1. VSiC2 (P3m1), +0.5% axial strain in the [11-20] direction: LDA density of states within about 0.4 eV of the Fermi level 0.396 states/eV per atom
2. Cu3Au-type Pt3V, under 1.5 GPa pressure: r²SCAN volume 14.8 Å³/atom; vs experimental value: Pt3V (Pm-3m) at ambient pressure: volume = 14.49 Å³/atom (diffraction)
3. Cu2AuS2 (I4/mmm), at the lattice parameters of AuAg2S2: vdW-DF density of states within about 0.2 eV of the Fermi level 0.330 states/eV per atom
4. CaWS4 (I41/a): GW (G0W0@r2SCAN) calculated band gap 2.07 eV
5. C12H8AuN5O3 (C2): r2SCAN+D4+SOC (remark: doubtful) hole mass (harmonic mean over directions) 2.131 m_e
6. TiCuS3 (P21/m): PBEsol+DMFT largest lasting moment of a d shell in the paramagnet 0.022 μB, largest instantaneous moment of a d shell 1.479 μB, mass enhancement of the quasiparticles 1.051
7. Ga4BAs4Sb (R3m): HSE calculated band gap 0.00 eV
8. NiAgCu5 (R3m), +1% biaxial strain in the (0001) plane: GGA-PBEsol density of states within about 0.2 eV of the Fermi level 0.447 states/eV per atom, energy relative to the unstrained cell 2.270 meV/atom, mean in-plane stress, positive in tension 2.853 GPa
9. Ca2Cs2PAs (Pmma): HSE energy relative to the P4mm order -0.956 meV/atom
10. NbIn2Br6 (C2/m): LDA density of states within about 0.2 eV of the Fermi level 0.995 states/eV per atom
11. D022-Ni3Ti: r²SCAN volume 11.5 Å³/atom; vs experimental value: Ni3Ti (P63/mmc): volume = 11.67 Å³/atom (diffraction)
12. ZnPb2O2Cl2 (C2/m): r²SCAN (remark: doubtful: it includes the strain energy of another functional's geometry) energy of formation -1.49 eV/atom
13. Ga4InHgS8 (P-42m), at the lattice parameters of HgInGa4Se8: HSE calculated band gap 0.00 eV
14. C13H6S12 (P-1), under 0.5 GPa pressure: LDA mean electron mass 2.16 m_e
15. Au2Nb (Immm): RPA@r2SCAN (remark: doubtful: it includes the strain energy of another functional's geometry) energy of formation -0.12 eV/atom
16. Al3Ga4P3As4 (Imm2): r²SCAN energy of formation -0.56 eV/atom